Simulation summary

formula; symmetry; system; method; remark; result; observed
ordered Zr₀.₅Ti₀.₅NbN; Pm; fixed ZrTiMo₂N₂ cell; DFT (PBEsol); -; "DOS near EF (about ±0.2 eV) 0.425 states/eV per atom; direction-averaged Drude plasma frequency 3.069 eV; (ρλ)_avg over directions 19.76 10⁻¹⁶ Ω m²"; -
BaSrZn2In2; P-3m1; -; PET-OMat-S (machine-learned potential); -; K0 29 GPa; -
HgInBr; F4̄3m; fixed HgInI cell; DFT-LDA; -; calculated energy band gap 0.60 eV; -
Sb3As; R-3m; -; SevenNet-l3i5 (machine-learned potential); without LO-TO splitting; highest optical phonon frequency at Γ 177 1/cm; -
TiMoPtAl₃; Amm2; -; r2SCAN meta-GGA; -; E_form -0.63 eV per atom; -
Ba₂CdO₃; Immm; -; HSE06 hybrid DFT; -; calculated energy band gap 3.10 eV; -
spinel CdIn₂O₄; Fd3̄m; -; MACE-MPA-0 (machine-learned potential); -; volume per atom 14.5 Å³ per atom; volume = 13.75 Å³/atom (diffraction)
alpha-quartz GeO2; P3121; -; HSE12s; -; calculated energy band gap 5.91 eV; band gap = 6.6 eV (hexagonal, quartz type)
Sr₆S₅Se; C2/m; (001) plane strained biaxially by +2.25%; DSH; -; calculated lowest direct bandgap 4.679 eV; -
SnSTe; F4̄3m; -; HISS; doubtful; calculated lowest direct bandgap 0.681 eV; -
Si3Se4; Pbam; -; DFT (PBEsol); -; lowest zone-center optical phonon frequency (negative if imaginary) -30.46 1/cm; -
MnTlAl₂; I4/mmm; -; HSE06 hybrid DFT; not the ground state; E_form 0.18 eV per atom; -
Rh₂AlSi₂; P3̄m1; -; HISS; -; "elastic stiffness c33 410.2 GPa; elastic stiffness c44 52.26 GPa; Poisson's ratio from the Hill-averaged bulk and shear moduli 0.337; longitudinal sound speed in the polycrystalline material 6.695 km s⁻¹; vt (polycrystal) 3.319 km s⁻¹; θD from elastic constants 459.9 K"; -
ordered CuIn₀.₅Ga₀.₅TeSe; Fmm2; -; SevenNet-l3i5 (machine-learned potential); -; "VRH shear modulus G 19.84 GPa; Hill-averaged Young's modulus 52.88 GPa; Poisson's ratio from the Hill-averaged bulk and shear moduli 0.333; longitudinal sound speed in the polycrystalline material 3.745 km s⁻¹; vt (polycrystal) 1.874 km s⁻¹; θD from elastic constants 209.6 K"; -
Pt₃Se₄Te₂; P3m1; uniaxial strain ε = +0.8% along [112̄0]; OFR2; -; calculated energy band gap 0.00 eV; -
Mg2CdHgZn2Te6; P2; +2.4% biaxial strain in the (001) plane, other dimensions held; r2SCAN meta-GGA; without LO-TO splitting; highest optical phonon frequency at Γ 246 1/cm; -